CaSe2O5 (Pbca): calculated and measured properties

Volume
- calculated, hybrid DFT (HSE06): 15.58 Å³/atom
- calculated, DFT (r2SCAN): 15.11 Å³/atom
- experiment: 14.98 Å³/atom (diffraction)